Relaxed structures from a DFT study of interstitial F in LiNbO3 (R3c)

They can include metastable forms and reference structures, such as a clean host or a free molecule. Learned potentials proposed many of the starting structures, and made any amorphous part.

A periodic cell (FLi16Nb16O48, charge +4, atomic moments summing to 0.9 μB), relaxed in r2SCAN with forces of up to 0.23 eV/Å left:
81
Lattice="-5.1376 -8.8986 0 -10.2753 0 0 -5.1376 -2.9662 -9.2559" pbc="T T T"
Li -10.324 -2.952 -9.192
Nb -12.892 -10.4 -8.603
Nb -10.157 -5.929 -8.58
Nb -17.995 -10.384 -8.546
Nb -15.414 -5.997 -8.494
O -9.389 -10.622 -7.699
O -17.332 -8.828 -7.674
O -11.954 -6.009 -7.662
O -14.744 -4.417 -7.657
O -14.494 -10.567 -7.566
O -12.287 -8.86 -7.553
O -9.351 -7.336 -7.562
O -6.859 -6.092 -7.618
O -9.604 -4.419 -7.624
O -11.826 -2.81 -7.621
O -14.476 -7.311 -7.501
O -6.769 -2.77 -7.549
Li -15.493 -8.958 -7.058
Li -10.354 -9.021 -7.067
Li -7.71 -4.393 -6.894
Li -12.843 -4.34 -6.919
Nb -12.676 -7.182 -6.371
Nb -7.735 -7.322 -6.319
Nb -10.311 -2.995 -6.192
Nb -5.086 -3.041 -6.249
Li -12.689 -10.641 -5.93
O -10.849 -10.297 -5.413
O -8.605 -3.214 -5.363
O -8.54 -8.847 -5.293
O -16.284 -7.598 -5.328
O -11.156 -7.608 -5.338
O -13.555 -5.898 -5.295
O -8.39 -5.93 -5.281
O -11.287 -4.34 -5.308
O -6.147 -4.296 -5.306
O -13.706 -3.182 -5.345
O -15.994 -10.304 -5.235
O -13.623 -8.77 -4.992
Li -5.155 -5.875 -4.584
Li -12.767 -1.641 -4.649
Li -10.293 -5.914 -4.532
O -12.868 -9.598 -4.25
Nb -10.01 -8.915 -4.085
Nb -15.706 -8.766 -3.91
Nb -12.885 -4.464 -3.878
Nb -7.731 -4.401 -3.872
O -12.175 -8.979 -3.214
O -6.982 -9.009 -2.956
O -14.786 -7.423 -2.974
O -9.659 -7.388 -3.027
O -11.876 -5.799 -2.988
O -6.734 -5.781 -3.007
O -4.279 -4.658 -3.003
O -9.405 -4.637 -3.015
O -12.234 -2.872 -3.017
O -4.255 -1.375 -2.957
O -7.093 -2.861 -2.946
F -9.534 -1.38 -2.816
Li -5.18 -2.994 -2.364
Li -7.788 -7.311 -2.26
Li -10.395 -3.052 -2.276
Li -12.954 -7.319 -2.236
Nb -10.322 -5.961 -1.6
Nb -5.185 -5.918 -1.566
Nb -2.594 -1.502 -1.55
Nb -7.707 -1.588 -1.472
O -13.504 -8.867 -0.754
O -11.297 -7.325 -0.729
O -6.167 -7.304 -0.691
O -13.772 -6.132 -0.711
O -8.626 -6.14 -0.728
O -10.941 -4.397 -0.67
O -3.569 -2.924 -0.676
O -11.23 -1.687 -0.662
O -6.038 -1.649 -0.665
O -8.456 -8.893 -0.645
O -5.859 -4.399 -0.646
O -8.698 -2.9 -0.605
Li -12.807 -4.544 -0.08
Li -7.715 -4.535 -0.066
Li -15.403 -8.901 -0.012

A periodic cell (FLi16Nb16O48, charge +2, atomic moments summing to 0.9 μB), relaxed in r2SCAN with forces of up to 0.49 eV/Å left:
81
Lattice="-5.1376 -8.8986 0 -10.2753 0 0 -5.1376 -2.9662 -9.2559" pbc="T T T"
Li -17.931 -7.536 -9.228
Li -10.24 -2.958 -9.185
Nb -17.982 -10.442 -8.548
Nb -12.811 -10.408 -8.515
Nb -10.245 -5.969 -8.491
Nb -15.38 -5.94 -8.531
O -9.373 -10.601 -7.664
O -17.306 -8.871 -7.699
O -14.342 -7.31 -7.697
O -6.801 -6.13 -7.676
O -14.499 -10.599 -7.643
O -12.118 -8.875 -7.649
O -9.28 -7.344 -7.589
O -11.945 -6.096 -7.632
O -14.692 -4.417 -7.649
O -9.571 -4.445 -7.608
O -11.823 -2.865 -7.629
O -6.691 -2.877 -7.643
Li -15.403 -8.885 -7.266
Li -10.257 -8.976 -6.909
Li -7.672 -4.462 -6.892
Li -12.833 -4.426 -6.888
Nb -12.748 -7.37 -6.279
Nb -7.702 -7.429 -6.276
Nb -10.27 -2.97 -6.192
Nb -5.119 -3.004 -6.231
O -16.113 -7.551 -5.583
O -13.712 -8.859 -5.353
O -10.867 -10.343 -5.323
O -8.611 -8.808 -5.331
O -11.121 -7.628 -5.34
O -13.496 -5.939 -5.311
O -8.329 -5.93 -5.318
O -11.241 -4.348 -5.318
O -6.13 -4.331 -5.341
O -13.716 -3.226 -5.341
O -8.587 -3.166 -5.328
O -16.114 -10.351 -5.247
Li -12.89 -1.603 -4.704
Li -10.247 -5.957 -4.575
Li -5.115 -5.846 -4.609
Li -7.577 -1.55 -4.615
Nb -15.283 -8.726 -4.256
Nb -10.219 -8.909 -3.895
Nb -12.818 -4.47 -3.884
Nb -7.709 -4.457 -3.9
O -7.003 -8.321 -3.443
O -14.719 -7.403 -3.064
F -9.195 -1.414 -3.111
O -11.901 -9.134 -3.028
O -9.599 -7.358 -3.022
O -11.845 -5.85 -3.012
O -6.682 -5.789 -3.013
O -4.227 -4.667 -3.023
O -9.367 -4.648 -3.013
O -12.159 -2.938 -2.976
O -7.004 -2.911 -3.021
O -4.017 -1.344 -2.997
O -6.426 -9.324 -2.76
Li -5.133 -3.029 -2.375
Li -12.834 -7.462 -2.292
Li -10.257 -2.995 -2.261
Li -7.831 -7.19 -2.123
Nb -10.308 -5.962 -1.581
Nb -5.138 -5.94 -1.572
Nb -7.585 -1.519 -1.557
Nb -2.63 -1.632 -1.468
O -8.686 -2.839 -0.758
O -13.507 -8.884 -0.748
O -8.361 -8.917 -0.689
O -11.256 -7.342 -0.704
O -6.145 -7.323 -0.738
O -13.732 -6.168 -0.722
O -8.622 -6.157 -0.683
O -10.942 -4.421 -0.689
O -5.823 -4.426 -0.668
O -11.161 -1.72 -0.692
O -5.95 -1.684 -0.672
O -3.559 -3.012 -0.637
Li -7.738 -4.492 -0.028
Li -10.275 -0.034 -0.02
